First-principles data

Calculations on calcium monoaluminate (CaAl₂O₄) (P2₁/m, no. 11) with DFT-HSE06 yield a computed Eg^dir of 6.91 eV.
Calculations on LiSbS₂ (C2/c, no. 15) with DFT-HSE06 yield a computed band gap Eg of 0.89 eV.
Calculations on FeH (Fm-3m) with DFT-r2SCAN yield an atomic volume of 6.8 Å^3/atom.
Calculations on BaB₄S₇ (Pmn2₁, no. 31) with DFT-HSE06 yield an atomic volume of 16.6 Å^3/atom.
With DFT-r2SCAN, we obtain for the (001) facet of Co₅B₁₆ (cobalt boride) (Pmma, no. 51) (nonmagnetic calculation) a surface formation energy of 2.62 J m⁻².
With r2SCAN, quasi-harmonic to first order, we obtain for sibirskite (CaBO₂(OH)) a r²SCAN orientation-averaged coefficient of linear thermal expansion at 300 K of 9.5 10⁻⁶/K, an average linear thermal expansion coefficient from 300 to 1000 K calculated with r2SCAN of 11.5 10⁻⁶/K, a r2SCAN-calculated mean Grüneisen constant at 300 K of 0.91 and a thermal pressure coefficient αK_T at 300 K calculated with r²SCAN of 2.01 MPa/K.
Calculations on Cr₂₃C₆ (chromium carbide) (Fm-3m, no. 225) with DFT-r2SCAN yield a calculated density of 6.85 g/cc, a signed distance to the hull of all other phases (positive above) of 95 meV/atom, an energy of cohesion of 4.25 eV/atom and a density of states at the Fermi level of 0.51 per eV per atom. In the lab, it shows a density of 6.99 g/cm³ (X-ray density) and a cohesive energy of 5.02 eV per atom (cubic, atomization energy from thermochemical data at 298 K).
Calculations on intermetallic Fe₅Al₈ (I-43m, no. 217) with DFT-r2SCAN yield a bulk modulus of 133 GPa.
With r2SCAN+DMFT at 600 K with a fixed double counting, we obtain for Hf₅NbC₆ (hafnium niobium carbide) (C2/m, no. 12) a proportion of states on the magnetic ions at the poorer edge of the DMFT band gap, defined as 0 if the gap is absent or set by a broad band of 0.00 %.
Calculations on the (131) facet of V₂Cr₂C₃ (vanadium chromium carbide) (Cmcm, no. 63) with DFT-r2SCAN yield a workfunction of 4.25 eV.
Calculations on the (210) intermetallic Rb₂Au₅In₃ surface (C2/m, no. 12) with DFT-r2SCAN yield a workfunction of 3.29 eV.
With DFT-r2SCAN, we obtain for D022 TaAl3 (I4/mmm) an atomic volume of 15.6 Å^3/atom. Experimentally, TaAl3 (I4/mmm) has a volume of 15.75 Å³/atom (293 K, diffraction).